Simulation summary

crystal  space group  system  expt.  method  result
tetragonal ordered In$_{0.75}$Ga$_{0.25}$N  No. 121  +1% biaxial strain in the (001) plane  -  PBEsol on HSE06 bands + spin-orbit coupling  electron mobility at 300 K (mean over directions) 3627 cm²/(V s); electron mobility at 300 K (in the strained plane, on average) 3663 cm²/(V s); hole mobility at 300 K (mean over directions) 57.10 cm²/(V s); hole mobility at 300 K (in the strained plane, on average) 54.48 cm²/(V s)
wurtzite GaP  P63mc  +1.2% biaxial strain in the (10-10) plane  unstrained GaP (zinc blende, F-43m): electron mobility = 190 cm²/(V s) (300 K); unstrained GaP (zincblende, F-43m): hole mobility = 150 cm²/(V s) (300 K)  PBEsol on HSE06 bands + spin-orbit coupling  electron mobility at 300 K (mean over directions) 252.4 cm²/(V s); electron mobility at 300 K (in the strained plane, on average) 345.8 cm²/(V s); electron mobility at 300 K (normal to the strained plane) 65.80 cm²/(V s); hole mobility at 300 K (mean over directions) 352.9 cm²/(V s); hole mobility at 300 K (in the strained plane, on average) 184.0 cm²/(V s); hole mobility at 300 K (normal to the strained plane) 690.8 cm²/(V s)
P  Amm2  -  P (Cmce): electron mobility = 220 cm²/(V s) (polycrystal, 295 K, Hall mobility, Hall effect), hole mobility = 350 cm²/(V s) (polycrystal, 295 K, Hall mobility, Hall effect)  PBEsol on HSE06 bands + spin-orbit coupling  electron mobility at 300 K (mean over directions) 165.9 cm²/(V s); electron mobility at 300 K (in the strained plane, on average) 172.4 cm²/(V s); electron mobility at 300 K (normal to the strained plane) 153.0 cm²/(V s); hole mobility at 300 K (mean over directions) 87.44 cm²/(V s); hole mobility at 300 K (in the strained plane, on average) 79.37 cm²/(V s); hole mobility at 300 K (normal to the strained plane) 103.6 cm²/(V s)
AlB2N3  Imm2  -  -  PBEsol on HSE06 bands + spin-orbit coupling  electron mobility at 300 K (mean over directions) 714.1 cm²/(V s); hole mobility at 300 K (mean over directions) 170.0 cm²/(V s)
rhombohedral K$_2$LiSb  No. 160  -  -  PBEsol on HSE06 bands + spin-orbit coupling  electron mobility at 300 K (mean over directions) 243.1 cm²/(V s); electron mobility at 300 K (in the basal plane) 248.0 cm²/(V s); electron mobility at 300 K (along c) 233.4 cm²/(V s); hole mobility at 300 K (mean over directions) 21.16 cm²/(V s); hole mobility at 300 K (in the basal plane) 30.71 cm²/(V s); hole mobility at 300 K (along c) 2.066 cm²/(V s)
rhombohedral CaMgSe$_2$  No. 166  -  -  PBEsol on HSE06 bands + spin-orbit coupling  electron mobility at 300 K (mean over directions) 66.85 cm²/(V s); electron mobility at 300 K (in the basal plane) 66.13 cm²/(V s); electron mobility at 300 K (along c) 68.28 cm²/(V s); hole mobility at 300 K (mean over directions) 38.13 cm²/(V s); hole mobility at 300 K (in the basal plane) 27.00 cm²/(V s); hole mobility at 300 K (along c) 60.39 cm²/(V s)
tetragonal AgZn$_2$BO$_4$  No. 121  -  -  PBEsol on HSE06 bands + spin-orbit coupling  electron mobility at 300 K (mean over directions) 158.6 cm²/(V s); electron mobility at 300 K (in the basal plane) 168.0 cm²/(V s); electron mobility at 300 K (along c) 139.8 cm²/(V s)
zinc-blende MgSe  -  -  -  PBEsol on HSE06 bands + spin-orbit coupling  electron mobility at 300 K (mean over directions) 313.1 cm²/(V s); electron mobility at 300 K (in the strained plane, on average) 313.1 cm²/(V s); electron mobility at 300 K (normal to the strained plane) 313.1 cm²/(V s); hole mobility at 300 K (mean over directions) 15.25 cm²/(V s); hole mobility at 300 K (in the strained plane, on average) 15.25 cm²/(V s); hole mobility at 300 K (normal to the strained plane) 15.25 cm²/(V s)
wurtzite ZnTe  -  +1.8% shear strain between [1-100] and [11-20]  ZnTe (phase not stated): electron mobility = 340 cm²/(V s) (298 K, measured on illuminated samples); unstrained ZnTe (F-43m): hole mobility = 100 cm²/(V s) (298 K)  PBEsol on HSE06 bands + spin-orbit coupling  electron mobility at 300 K (mean over directions) 1255 cm²/(V s); hole mobility at 300 K (mean over directions) 163.2 cm²/(V s)
tetragonal ZnGa$_2$GeN$_4$  No. 121  -  -  PBEsol on HSE06 bands + spin-orbit coupling  electron mobility at 300 K (mean over directions) 1427 cm²/(V s); electron mobility at 300 K (in the basal plane) 1402 cm²/(V s); electron mobility at 300 K (along c) 1478 cm²/(V s); hole mobility at 300 K (mean over directions) 87.34 cm²/(V s); hole mobility at 300 K (in the basal plane) 80.63 cm²/(V s); hole mobility at 300 K (along c) 100.8 cm²/(V s)
Zn3S2Te  P3m1  -  -  PBEsol on HSE06 bands + spin-orbit coupling  electron mobility at 300 K (mean over directions) 456.4 cm²/(V s); electron mobility at 300 K (in the basal plane) 445.1 cm²/(V s); electron mobility at 300 K (along c) 479.0 cm²/(V s); electron mobility at 300 K (in the strained plane, on average) 445.1 cm²/(V s); electron mobility at 300 K (normal to the strained plane) 479.0 cm²/(V s); hole mobility at 300 K (mean over directions) 105.7 cm²/(V s)
InGa3N4  P-43m  +2% uniaxial strain along [110]  -  PBEsol on HSE06 bands + spin-orbit coupling  electron mobility at 300 K (mean over directions) 2310 cm²/(V s); electron mobility at 300 K (along the stress) 2398 cm²/(V s); electron mobility at 300 K (across the stress, on average) 2266 cm²/(V s); hole mobility at 300 K (mean over directions) 73.66 cm²/(V s); hole mobility at 300 K (along the stress) 53.20 cm²/(V s); hole mobility at 300 K (across the stress, on average) 83.88 cm²/(V s)
2H-Si$_{0.5}$Ge$_{0.5}$  -  at 1.5 GPa  -  PBEsol on HSE06 bands + spin-orbit coupling  electron mobility at 300 K (mean over directions) 455.6 cm²/(V s); electron mobility at 300 K (in the basal plane) 609.6 cm²/(V s); electron mobility at 300 K (along c) 147.7 cm²/(V s)
trigonal Pb$_2$SrS$_3$  No. 164  -  -  PBEsol on HSE06 bands + spin-orbit coupling  electron mobility at 300 K (mean over directions) 119.5 cm²/(V s); electron mobility at 300 K (in the basal plane) 140.3 cm²/(V s); electron mobility at 300 K (along c) 77.97 cm²/(V s); hole mobility at 300 K (mean over directions) 98.14 cm²/(V s); hole mobility at 300 K (in the basal plane) 104.7 cm²/(V s); hole mobility at 300 K (along c) 85.03 cm²/(V s)
InAl3N3P  Pm  -1.5% biaxial strain in the (001) plane  -  PBEsol on HSE06 bands + spin-orbit coupling  electron mobility at 300 K (mean over directions) 641.9 cm²/(V s); electron mobility at 300 K (in the strained plane, on average) 637.9 cm²/(V s); electron mobility at 300 K (normal to the strained plane) 649.9 cm²/(V s); hole mobility at 300 K (mean over directions) 75.74 cm²/(V s); hole mobility at 300 K (in the strained plane, on average) 107.8 cm²/(V s); hole mobility at 300 K (normal to the strained plane) 11.60 cm²/(V s)
tetragonal ordered In$_{0.25}$Ga$_{0.25}$Al$_{0.5}$N  No. 82  +3% biaxial strain in the (001) plane  -  PBEsol on HSE06 bands + spin-orbit coupling  electron mobility at 300 K (mean over directions) 817.5 cm²/(V s); electron mobility at 300 K (in the strained plane, on average) 856.6 cm²/(V s); electron mobility at 300 K (normal to the strained plane) 739.2 cm²/(V s); hole mobility at 300 K (mean over directions) 38.75 cm²/(V s); hole mobility at 300 K (in the strained plane, on average) 30.16 cm²/(V s); hole mobility at 300 K (normal to the strained plane) 55.93 cm²/(V s)
tetragonal ordered AlP$_{0.5}$As$_{0.5}$  No. 115  at 8 GPa  -  PBEsol on HSE06 bands + spin-orbit coupling  electron mobility at 300 K (mean over directions) 948.1 cm²/(V s); electron mobility at 300 K (in the basal plane) 803.2 cm²/(V s); electron mobility at 300 K (along c) 1238 cm²/(V s); hole mobility at 300 K (mean over directions) 195.0 cm²/(V s); hole mobility at 300 K (in the basal plane) 204.7 cm²/(V s)
rhombohedral CaPbSe$_2$  No. 166  -  -  PBEsol on HSE06 bands + spin-orbit coupling  electron mobility at 300 K (mean over directions) 136.0 cm²/(V s); electron mobility at 300 K (in the basal plane) 157.3 cm²/(V s); electron mobility at 300 K (along c) 93.49 cm²/(V s); hole mobility at 300 K (mean over directions) 101.6 cm²/(V s); hole mobility at 300 K (in the basal plane) 98.05 cm²/(V s); hole mobility at 300 K (along c) 108.8 cm²/(V s)
cubic ordered Ge$_{0.875}$Si$_{0.125}$  No. 215  -  -  PBEsol on HSE06 bands + spin-orbit coupling  electron mobility at 300 K (mean over directions) 8824 cm²/(V s); hole mobility at 300 K (mean over directions) 1791 cm²/(V s)
rhombohedral AlBN$_2$  No. 160  at 6 GPa  -  PBEsol on HSE06 bands + spin-orbit coupling  electron mobility at 300 K (mean over directions) 286.2 cm²/(V s); electron mobility at 300 K (in the basal plane) 249.9 cm²/(V s); electron mobility at 300 K (along c) 358.6 cm²/(V s)
rhombohedral ordered Ga$_{0.25}$Al$_{0.75}$N  No. 160  -  Ga0.25Al0.75N (alloy, P63mc): electron mobility = 26 cm²/(V s) (film, 5.6e+18 carriers per cm³, n-type, Si-doped), electron mobility = 21.1 cm²/(V s) (film, 9.5e+18 carriers per cm³, n-type, Si-doped)  PBEsol on HSE06 bands + spin-orbit coupling  electron mobility at 300 K (mean over directions) 523.5 cm²/(V s); electron mobility at 300 K (in the basal plane) 521.3 cm²/(V s); electron mobility at 300 K (along c) 528.0 cm²/(V s); electron mobility at 300 K (in the strained plane, on average) 521.3 cm²/(V s); electron mobility at 300 K (normal to the strained plane) 528.0 cm²/(V s); hole mobility at 300 K (mean over directions) 29.57 cm²/(V s)
rhombohedral Zr$_2$Pt$_2$PbSi  No. 160  -  -  PBEsol on HSE06 bands + spin-orbit coupling  electron mobility at 300 K (mean over directions) 67.35 cm²/(V s); electron mobility at 300 K (in the basal plane) 67.93 cm²/(V s); electron mobility at 300 K (along c) 66.19 cm²/(V s); hole mobility at 300 K (mean over directions) 170.3 cm²/(V s); hole mobility at 300 K (in the basal plane) 223.6 cm²/(V s); hole mobility at 300 K (along c) 63.75 cm²/(V s)
rhombohedral CsSnP  No. 160  -  -  PBEsol on HSE06 bands + spin-orbit coupling  electron mobility at 300 K (mean over directions) 308.8 cm²/(V s); electron mobility at 300 K (in the basal plane) 351.9 cm²/(V s); electron mobility at 300 K (along c) 222.5 cm²/(V s); hole mobility at 300 K (mean over directions) 115.9 cm²/(V s); hole mobility at 300 K (in the basal plane) 63.75 cm²/(V s); hole mobility at 300 K (along c) 220.3 cm²/(V s)
tetragonal ordered Sn$_{0.5}$Ge$_{0.5}$O$_2$  No. 119  -1.6% biaxial strain in the (001) plane  -  PBEsol on HSE06 bands + spin-orbit coupling  electron mobility at 300 K (mean over directions) 290.4 cm²/(V s); electron mobility at 300 K (in the strained plane, on average) 276.9 cm²/(V s); electron mobility at 300 K (normal to the strained plane) 317.5 cm²/(V s)
tetragonal ordered Ga$_{0.75}$Al$_{0.25}$N  No. 121  -1.5% uniaxial strain along [001]  Ga0.75Al0.25N (alloy, amorphous): electron mobility = 63.1 cm²/(V s) (film, 4.6e+10 carriers per cm³, Hall mobility, undoped, pulsed laser deposited)  PBEsol on HSE06 bands + spin-orbit coupling  electron mobility at 300 K (mean over directions) 1210 cm²/(V s); electron mobility at 300 K (along the stress) 1155 cm²/(V s); electron mobility at 300 K (across the stress, on average) 1238 cm²/(V s)
tetragonal HfPbO$_4$  No. 119  -  -  PBEsol on HSE06 bands + spin-orbit coupling  electron mobility at 300 K (mean over directions) 119.6 cm²/(V s); electron mobility at 300 K (in the basal plane) 127.2 cm²/(V s); electron mobility at 300 K (along c) 104.4 cm²/(V s)
rhombohedral InGaZnO$_4$  No. 160  -3% biaxial strain in the (11-20) plane  InGaZnO4 (amorphous): electron mobility = 10 cm²/(V s) (Hall mobility, low-quality film (low laser fluence), annealed at 400 C)  PBEsol on HSE06 bands + spin-orbit coupling  electron mobility at 300 K (mean over directions) 314.3 cm²/(V s); electron mobility at 300 K (in the strained plane, on average) 298.2 cm²/(V s); electron mobility at 300 K (normal to the strained plane) 346.5 cm²/(V s)
trigonal BaCd$_2$P$_2$  No. 164  -  -  PBEsol on HSE06 bands + spin-orbit coupling  electron mobility at 300 K (mean over directions) 450.8 cm²/(V s); electron mobility at 300 K (in the basal plane) 562.1 cm²/(V s); electron mobility at 300 K (along c) 228.1 cm²/(V s); hole mobility at 300 K (mean over directions) 126.5 cm²/(V s); hole mobility at 300 K (in the basal plane) 150.4 cm²/(V s); hole mobility at 300 K (along c) 78.67 cm²/(V s)
BaS2  I4/mcm  -  -  PBEsol on HSE06 bands + spin-orbit coupling  electron mobility at 300 K (mean over directions) 27.20 cm²/(V s); electron mobility at 300 K (in the basal plane) 19.75 cm²/(V s); electron mobility at 300 K (along c) 42.09 cm²/(V s); electron mobility at 300 K (in the strained plane, on average) 19.75 cm²/(V s); electron mobility at 300 K (normal to the strained plane) 42.09 cm²/(V s); hole mobility at 300 K (mean over directions) 26.07 cm²/(V s)
tetragonal HfSnO$_4$  No. 119  -  -  PBEsol on HSE06 bands + spin-orbit coupling  electron mobility at 300 K (mean over directions) 155.2 cm²/(V s); electron mobility at 300 K (in the basal plane) 154.9 cm²/(V s); electron mobility at 300 K (along c) 155.8 cm²/(V s)
TaPtAl  F-43m  -  -  PBEsol on HSE06 bands + spin-orbit coupling  electron mobility at 300 K (mean over directions) 1023 cm²/(V s); hole mobility at 300 K (mean over directions) 275.3 cm²/(V s)
cinnabar (HgS)  No. 154  -  electron mobility = 45 cm²/(V s) (trigonal, 300 K, Hall mobility), electron mobility = 10 cm²/(V s) (cinnabar, single crystal, in the basal plane), electron mobility = 30 cm²/(V s) (α, along c)  PBEsol on HSE06 bands + spin-orbit coupling  electron mobility at 300 K (mean over directions) 46.96 cm²/(V s); electron mobility at 300 K (in the basal plane) 39.02 cm²/(V s); electron mobility at 300 K (along c) 62.83 cm²/(V s); electron mobility at 300 K (along the stress) 62.83 cm²/(V s); electron mobility at 300 K (across the stress, on average) 39.02 cm²/(V s)